Simulation summary

trigonal CN<sub>2</sub>Ta<sub>2</sub>V (P3m1); SevenNet-l3i5 (machine-learned potential); bulk modulus 309 GPa
orthorhombic NbWMo<sub>2</sub>S<sub>8</sub> (niobium tungsten molybdenum sulfide) (Pmm2), (010) in-plane biaxial strain of -1%; r2SCAN; D(E) averaged from about 0.4 eV below to about 0.4 eV above E<sub>F</sub> 0.214 states/eV per atom
hcp Ru (P63/mmc); rSCAN; D(E) averaged from about 0.2 eV below to about 0.2 eV above E<sub>F</sub> 0.796 states/eV per atom
SiO2 (P3221), at 9 GPa; MACE-MPA-0 (machine-learned potential); H − H<sub>rutile</sub> 35.76 meV/atom
hexagonal WS<sub>2</sub> (tungsten sulfide) (P6<sub>3</sub>/mmc), (0001) in-plane biaxial strain of +4.5%; PBE+D3(BJ); computed E<sub>g</sub>^dir 1.326 eV; vs observed: unstrained WS2 (P63/mmc): smallest direct gap = 1.97 eV (spectroscopic ellipsometry)
triclinic Ta<sub>2</sub>NbWO<sub>8</sub> (tantalum niobium tungsten oxide) (P-1); PBE; D(E) averaged from about 0.4 eV below to about 0.4 eV above E<sub>F</sub> 0.427 states/eV per atom
MgGaAlO4 (Imma), +3% biaxial strain in the (001) plane, other dimensions held; HSE06@PBE; computed E<sub>g</sub>^dir 5.095 eV
orthorhombic Sr<sub>3</sub>As<sub>4</sub> (strontium arsenide) (Fdd2); r2SCAN; ΔE<sub>f</sub> -1.16 eV per atom